{"formula": "GeTiO4", "sg": "P-4m2", "case": "on the lattice of GeSnO4", "xc": "GW (G0W0@PBE)", "calculated electronic band gap [eV]": 2.46}
{"formula": "orthorhombic NbTaP2", "sg": "Imm2", "case": "+3% [010]/[001] shear strain", "xc": "GGA-PBE", "E_strained − E_unstrained [meV atom⁻¹]": 4.492, "shear stress [GPa]": 3.127}
{"formula": "Zn4ReGa", "sg": "F-43m", "xc": "MACE-MPA-0 (machine-learned potential)", "lowest zone-center optical phonon frequency (negative if imaginary) [cm-1]": -59.79}
{"formula": "monoclinic Ti3HfO8", "sg": "C2/m", "case": "+1.5% [010] uniaxial strain", "xc": "GGA-PBE", "reciprocal of the direction-averaged inverse hole effective mass [m₀]": 2.118}
{"formula": "wurtzite AlN", "sg": "P63mc", "xc": "GGA-PBE", "K0 [GPa]": 194, "experiment": "bulk modulus 210.4 GPa (wurtzite, derived from measured elastic constants)"}
{"formula": "trigonal CoMnAs6P2", "sg": "P-31c", "xc": "GGA-PBE", "lattice parameter a [angstrom]": 6.513, "cell length c [angstrom]": 9.035}
{"formula": "tetragonal SnHfSi2O8", "sg": "I-4m2", "xc": "DFT-LDA", "reciprocal of the direction-averaged inverse hole effective mass [m₀]": 2.336}
{"formula": "trigonal BiCuPdAg", "sg": "P3m1", "xc": "RPBE", "remark": "doubtful: it includes the strain energy of another functional's geometry", "formation energy per atom [eV/atom]": 0.22}
{"formula": "TiMnAl", "sg": "Amm2", "xc": "GGA-PBE", "cell volume per atom [Å³/atom]": 14.2}
{"formula": "orthorhombic MoW", "sg": "Cmmm", "case": "-1.5% (001) biaxial strain", "xc": "PET-OMat-S (machine-learned potential)", "lowest zone-center optical phonon frequency (negative if imaginary) [cm-1]": 138.5}
{"formula": "Mg3Ir", "sg": "P63/mmc", "case": "+4.5% biaxial strain in the (0001) plane, other dimensions held", "xc": "GGA-PBE", "N(E) within ~0.2 eV of EF [states/eV per atom]": 0.364}
{"formula": "B1 CdO", "xc": "AM05", "N(E) within ~0.2 eV of EF [states/eV per atom]": 0.042}
{"formula": "cubic NbNa3S4", "sg": "P-43m", "xc": "GGA-PBEsol", "νH": 0.340}
{"formula": "monoclinic GaInCu2O4", "sg": "C2/m", "case": "uniaxial [001] strain of +2%, laterally clamped", "xc": "r2SCANh+D4", "calculated direct band gap [eV]": 1.784}
{"formula": "WC-type NbN", "xc": "DFT-LDA", "cell volume per atom [Å³/atom]": 10.5, "experiment": "volume 10.44 Å³/atom (diffraction)"}
{"formula": "rhombohedral Cd2STe", "sg": "R3m", "xc": "DFT-LDA", "lowest zone-center optical phonon frequency (negative if imaginary) [cm-1]": 32.54}
{"formula": "rhombohedral RbO3Br", "sg": "R3m", "xc": "GGA-PBE", "lowest zone-center optical phonon frequency (negative if imaginary) [cm-1]": 64.34, "relative permittivity εr (electronic contribution, averaged over directions)": 2.687, "long-wavelength index of refraction (isotropic average)": 1.639, "optical anisotropy Δn (ne − no)": -0.142}
{"formula": "trigonal GaSbBN3", "sg": "P3m1", "xc": "rev-vdW-DF2", "cell volume per atom [Å³/atom]": 14.3}
{"formula": "WMoSe2Te2", "sg": "P-6m2", "case": "+1% uniaxial strain along [11-20]", "xc": "HSE06@PBE", "calculated direct band gap [eV]": 1.262}
{"formula": "rhombohedral TiZrSn2O6", "sg": "R3m", "xc": "GGA-PBE", "electron band mass [m₀]": 1.42}
{"formula": "monoclinic NbTaC", "sg": "P2/m", "xc": "PET-OMat-S (machine-learned potential)", "lowest zone-center optical phonon frequency (negative if imaginary) [cm-1]": 124.6}
{"formula": "Li2NbSe2", "sg": "P-4m2", "case": "P-4m2 order with 100% unlike pairs", "xc": "rev-vdW-DF2", "N(E) within ~0.4 eV of EF [states/eV per atom]": 0.758, "E − E(P-4m2 order, 67% unlike pairs) [meV atom⁻¹]": -12.13}
{"formula": "trigonal Ga3PAs2", "sg": "P3m1", "case": "-1% [1-100] uniaxial strain", "xc": "HSE06@PBE", "calculated direct band gap [eV]": 1.452}
{"formula": "NbWSe5", "sg": "Pmn21", "case": "at 2.5 GPa", "xc": "PET-OMat-S (machine-learned potential)", "cell volume per atom [Å³/atom]": 29.7}
{"formula": "rhombohedral HgZnSTe", "sg": "R3m", "xc": "Stillinger-Weber (force field)", "cell volume per atom [Å³/atom]": 26.6}
{"formula": "V2Sn3O8", "case": "2D sheet, ε_biax = +2.4% in plane", "xc": "GGA-PBE", "CBM depth below vacuum [eV]": 3.50}
{"formula": "ScBiSTe2", "case": "2D sheet, ε_biax = +3% in plane", "xc": "GGA-PBE", "E_strained − E_unstrained [meV atom⁻¹]": 11.85, "avg. in-plane σ2D (tension > 0) [N/m]": 2.149}
{"formula": "hexagonal ZrSe2", "sg": "P6_3/mmc", "xc": "GFN1-xTB (tight binding)", "remark": "doubtful: it relaxed to a cell whose proportions differ from the given one's by over 8%", "N(E) within ~0.2 eV of EF [states/eV per atom]": 0.356, "ΔE relative to Pca21 [meV atom⁻¹]": 201.6}
{"formula": "trigonal Ga3InSeS3", "sg": "P3m1", "xc": "PET-OMAD-S+D3(BJ) (machine-learned potential)", "formation energy per atom [eV/atom]": -0.62}
{"formula": "orthorhombic Rb5Cl3Br2", "sg": "Immm", "xc": "GGA-PBE", "calculated electronic band gap [eV]": 4.56}
{"formula": "monoclinic NbLuO4", "sg": "P2_1", "xc": "GGA-PBEsol", "Debye temperature derived from elastic moduli [K]": 478.4}
{"formula": "tetragonal ScYN2", "sg": "P4/mmm", "xc": "r2SCAN meta-GGA", "reciprocal of the direction-averaged inverse hole effective mass [m₀]": 0.361}